Formula, Space group, System, Method, Remark, Result, measured
LiNbO2, "R3m, No. 160", -, DFT-r2SCAN, -, slope of the CB edge energy vs. temperature at T = 300 K in a fixed cell -0.43 meV/K; fixed-lattice zero-point renormalisation of the conduction band edge -214 meV; fixed-lattice ΔE_CBM(300 K) -290 meV, -
Sr6NiRu2O12, C2/m, at 600 K, r2SCAN+U, -, cubic anharmonicity of the forces at classical thermal amplitudes as a percentage of the harmonic term 22; % of heat-carrying phonon scattering from 4ph processes 21, -
WMoF6, "R-3, No. 148", -, r2SCAN+U and HSE06, -, frequency of the strongest IR mode 477 cm-1; integrated intensity of the strongest infrared absorption band 1480 km/mol; infrared intensity sum 2618 km/mol; highest infrared-active longitudinal optical mode frequency 619 cm-1, -
weberite-type La3NbO7, "Pnma, No. 62", mobile holes (h⁺), r2SCAN with spin–orbit coupling, -, thermopower S with 1e+18 carriers/cm³ at 600 K 724 uV/K; thermopower S with 1e+19 carriers/cm³ at 600 K 526 uV/K; thermopower S with 1e+20 carriers/cm³ at 600 K 328 uV/K; thermopower S with 1e+21 carriers/cm³ at 600 K 137 uV/K, -
Ba3Sn2S7, "P2_1/c, No. 14", T = 300 K, r2SCAN+rVV10, -, phonon thermal conductivity (κ_ph) 0.49 W/m·K; isotopically pure κ_ph 0.49 W/m·K; lattice thermal conductivity at a grain size of 100 nm 0.44 W/m·K; lattice thermal diffusivity α_L 0.37 mm²/s; ρc_v 1.34 MJ/(m³ K); anharmonic phonon line width in % of frequency (heat-capacity-weighted average) 4.5, -
Bi2SnTe4, "R-3m, No. 166", T = 300 K, r2SCAN+rVV10, -, a-axis lattice thermal conductivity of a single 100 nm grain 1.2 W/m·K; intragrain lattice thermal conductivity along b for a grain size of 100 nm 1.2 W/m·K; lattice thermal conductivity κ_L of an individual 100 nm crystallite along the c axis 0.42 W/m·K, -
Ba6ZrO8, "Fm-3m, No. 225", -, DFT-r2SCAN, -, Raman shift of the strongest line 361 cm-1; percentage share of the strongest Raman line in the spectrum's area 48; absolute Raman scattering efficiency of the strongest line 32 ×10⁻⁹ per cm per sr; Raman efficiency summed over all modes 67 ×10⁻⁹ per cm per sr; average ion-clamped dielectric constant 3.67, -
Na2Ti3O7, "P2_1/m, No. 11", T = 300 K, DFT-r2SCAN, -, phonon thermal conductivity (κ_ph) 2.0 W/m·K; isotopically pure κ_ph 2.0 W/m·K; lattice thermal conductivity at a grain size of 100 nm 1.8 W/m·K; lattice thermal diffusivity α_L 0.75 mm²/s; ρc_v 2.64 MJ/(m³ K); anharmonic phonon line width in % of frequency (heat-capacity-weighted average) 6.8, -
BaB2S6, "Cmce, No. 64", -, DFT-r2SCAN, without LO-TO splitting, highest optical phonon frequency at Γ 721 cm-1, -
Ca2PtO4, Cmmm, at 600 K, DFT-r2SCAN, -, median v_g of heat-carrying phonons along the direction of lowest κ 2.2 km/s; median relaxation time τ of the heat carriers in the most thermally resistive direction 9.2 ps, -
MnSnSb2O8, "Cmmm, No. 65", -, r2SCAN+U, without LO-TO splitting, highest optical phonon frequency at Γ 758 cm-1, -
Sc3Ni6Al2, Im-3m, -, DFT-r2SCAN, -, Eliashberg coupling constant λ 0.23; relative contribution of the three lowest phonon branches to λ 6 %; superconducting transition temperature 0.00 K; anisotropic T_c 0.00 K; electronic specific heat coefficient γ including electron-phonon enhancement 17 mJ/(K² mol of formula units); N(E_F) for both spins 0.53 per eV per atom, -
Cs2SiS3, "C2/m, No. 12", -, r2SCAN+rVV10, -, max. phonon frequency 618 cm-1; maximum ω_LO(Γ) 618 cm-1; first moment of the normalized phonon density of states 194 cm-1; Debye temperature Θ_D based on the mean phonon frequency ⟨ω⟩ 371 K; largest frequency gap in the phonon band structure 95 cm-1; E_ZPE 36.0 meV per atom, -
InSb4F13, "I-4, No. 82", -, DFT-r2SCAN, -, max. phonon frequency 582 cm-1; maximum ω_LO(Γ) 582 cm-1, -
Ba2Si5N8, Pmn21, electrons, HSE06 with spin–orbit coupling, -, thermopower S with 1e+18 carriers/cm³ at 900 K -704 uV/K; thermopower S with 1e+19 carriers/cm³ at 900 K -506 uV/K; thermopower S with 1e+20 carriers/cm³ at 900 K -308 uV/K; thermopower S with 1e+21 carriers/cm³ at 900 K -123 uV/K, -
Cd2ZnSe3, "Imm2, No. 44", mobile holes (h⁺), r2SCAN with spin–orbit coupling, -, maximum power factor divided by relaxation time at 300 K with a Seebeck coefficient magnitude of at least 100 μV/K 6.7 ×10¹⁰ W/(m K² s); maximum power factor divided by relaxation time at 600 K with a Seebeck coefficient magnitude of at least 100 μV/K 25 ×10¹⁰ W/(m K² s), -
beta-PbO, "Pbcm, No. 57", mobile holes (h⁺), r2SCAN with spin–orbit coupling, -, maximum power factor divided by relaxation time at 300 K 21 ×10¹⁰ W/(m K² s); maximum power factor divided by relaxation time at 600 K 41 ×10¹⁰ W/(m K² s); maximum power factor divided by relaxation time at 900 K 54 ×10¹⁰ W/(m K² s), -
tetragonal EuVO4, "I4_1/amd, No. 141", -, r2SCAN and HSE06, -, static ε_r 15.1, "static permittivity 11.6 (polycrystal, microwave dielectric measurement)"
Rh2S3, "Pbcn, No. 60", T = 600 K, DFT-r2SCAN, -, 50% thermal conductivity accumulation frequency at 100 nm grain size 98 cm-1; 90% thermal conductivity accumulation frequency at 100 nm grain size 164 cm-1, -
Sr4FeRuO8, "Cmmm, No. 65", -, r2SCAN+U, -, nearest-neighbour Ru–O distance 1.92 Å; nearest-neighbour Fe–O distance 1.99 Å; nearest-neighbour Sr–O distance 2.43 Å, -
Ag2InAlTe4, "I-4, No. 82", -, DFT-r2SCAN, -, Kurtz–Perry effective second-harmonic generation coefficient d_KP 82.1 pm/V; maximum SHG coefficient d for parallel pump and harmonic polarizations 112 pm/V; Miller coefficient 0.190 pm/V, -
Lu3BC3, "Cmcm, No. 63", -, DFT-r2SCAN, -, Eliashberg coupling constant λ 0.20; relative contribution of the three lowest phonon branches to λ 8 %; superconducting transition temperature 0.00 K; anisotropic T_c 0.00 K; electronic specific heat coefficient γ including electron-phonon enhancement 2.1 mJ/(K² mol of formula units); N(E_F) for both spins 0.11 per eV per atom, -
Cs2KCoF6, Immm, -, r2SCAN+U, -, isochoric specific heat capacity (298 K) 0.472 kJ/(kg K), -
GeIr2Se5, "P2/m, No. 10", mobile holes (h⁺), r2SCAN with spin–orbit coupling, "The undoped crystal's own electrons and holes change the coefficient by 10 μV/K or more up to 10¹⁸ per cm³ at 600 K and up to 10¹⁹ at 900 K, and the second set's often at heavier doping and lower temperature too. Those values, of which some even have their sign reversed, hang on the gap, and on giving electrons and holes the same relaxation time. r2SCAN usually makes a gap too narrow. HSE06 gives these bands a gap of 1.30 eV", thermopower S with 1e+18 carriers/cm³ at 900 K -133 uV/K; thermopower S with 1e+19 carriers/cm³ at 900 K 384 uV/K; thermopower S with 1e+20 carriers/cm³ at 900 K 382 uV/K; thermopower S with 1e+21 carriers/cm³ at 900 K 188 uV/K, -